Calculated properties

Crystal & Symmetry & Case & Functional & Remark & Result & experiment \\
\hline
Bi$_{2}$GeTe$_{4}$ & I-4m2 & - & MACE-MPA-0 (machine-learned potential) & - & volume per atom 33.9 Å3/atom & Bi2GeTe4 (R-3m): volume = 29.61 Å³/atom (diffraction) \\
LaIn3 & Pm-3m & - & GGA-PBE & without LO-TO splitting & highest Γ-point phonon frequency 135 1/cm & - \\
Cu$_{3}$MnNi$_{2}$O$_{6}$ & P-3m1 & - & PBE+U & - & a-axis lattice constant 3.053 Å; length of lattice vector c 17.06 Å & - \\
HfO$_{8}$Ti$_{3}$ & C222 & -3% biaxial strain in the (001) plane, other dimensions held & GGA-PBEsol & doubtful & hole effective mass (harmonic mean over directions) 2.105 m_0 & - \\